{"compound": "Zn2NCl", "space_group": "P3m1", "system": "biaxially strained by +3% in the (0001) plane", "method": "LDA", "average volume per atom [Å^3/atom]": 16.3}
{"compound": "MgZn6O7", "space_group": "Imm2", "system": "biaxially strained by +3% in the (001) plane", "method": "PBE", "a-axis lattice constant [angstrom]": 3.374, "unit-cell parameter b [angstrom]": 23.58, "c [angstrom]": 4.400, "volumetric mass density [g/cm³]": 5.015, "mean distance to the closest neighbouring atom [angstrom]": 2.009, "minimum distance from Mg to its nearest neighbors [angstrom]": 1.993}
{"compound": "WZ InAs", "system": "biaxially strained by -3% in the (0001) plane", "method": "PET-OMAD-S (machine-learned potential)", "remark": "without LO-TO splitting", "highest phonon wavenumber at q = 0 (without LO–TO splitting) [1/cm]": 222, "experiment": "InAs (P63mc): highest zone-centre phonon 217.2 cm⁻¹ (nanostructure, 78 K, Raman scattering)"}
{"compound": "Ba2ZrTiO6", "space_group": "P4mm", "method": "HSE06", "calculated E_g (direct) [eV]": 3.990}
{"compound": "Na6Cl5Br", "space_group": "Cmmm", "system": "-1% biaxial strain in the (010) plane", "method": "PBE", "calculated band gap E_g [eV]": 4.85}
{"compound": "GeSi2", "space_group": "P-3m1", "system": "biaxially strained by +1.2% in the (0001) plane", "method": "Tersoff (force field)", "strain energy [meV per atom]": 3.778, "mean in-plane normal stress in the tension-positive convention [GPa]": 2.378}
{"compound": "LiAgH2O2", "space_group": "Pma2", "method": "SevenNet-0 (machine-learned potential)", "remark": "doubtful: it relaxed to a cell whose proportions differ from the given one's by over 8%", "average volume per atom [Å^3/atom]": 10.4}
{"compound": "B1 CdS", "method": "r2SCAN", "energy relative to wurtzite [meV per atom]": 83.74}
{"compound": "AlB2N3", "space_group": "Cmc21", "system": "at a pressure of 12 GPa", "method": "AM05", "electron effective mass m* [m0]": 0.86}
{"compound": "TaVSe5", "space_group": "Pm", "method": "LDA+U", "average DOS within approximately ±0.2 eV of the Fermi level [states/eV per atom]": 0.551}
{"compound": "Sn2S3Se", "space_group": "Cm", "system": "Cm ordering, 42% unlike pairs", "method": "r²SCAN+rVV10", "average volume per atom [Å^3/atom]": 23.9}
{"compound": "Cs3LuBr6", "space_group": "Fm-3m", "system": "at a pressure of 1.5 GPa", "method": "PBE0@PBE", "calculated band gap E_g [eV]": 6.15}